cubic CuAg (Fd-3m) / EAM (force field) / bulk elastic modulus 115 GPa
orthorhombic ZrTiNi4Si4 (Cmmm) / HSE06 / bulk elastic modulus 183 GPa
InPO4 (I-4) / WC / bulk elastic modulus 19 GPa [experimental value: InPO4 (Cmcm): bulk modulus = 97 GPa (powder, synchrotron XRD in a diamond anvil cell)]
tetragonal TaIr3Al2 (P4/mmm) / PBEsol / bulk elastic modulus 267 GPa
tetragonal Nb6VZn (I4/mmm) / PET-OMat-S (machine-learned potential) / bulk elastic modulus 156 GPa
LaRhTe (F-43m) / PET-OMAD-S (machine-learned potential) / bulk elastic modulus 100 GPa
orthorhombic In6PAs4Sb (Pmm2) / r2SCAN / bulk elastic modulus 56 GPa
tetragonal Ti2NbTe2 (I4/mmm) / r²SCAN+D3(BJ) / bulk elastic modulus 59 GPa
monoclinic CuAg2C3N3SeS2 (Cm) / SevenNet-0 (machine-learned potential) / bulk elastic modulus 22 GPa
tetragonal MgHgGe2P4 (I-4) / PBEsol / bulk elastic modulus 72 GPa
hexagonal LaZrB4 (P6/mmm) / r2SCAN / bulk elastic modulus 176 GPa
LiGaSe2 (P3m1) / PBEsol / bulk elastic modulus 35 GPa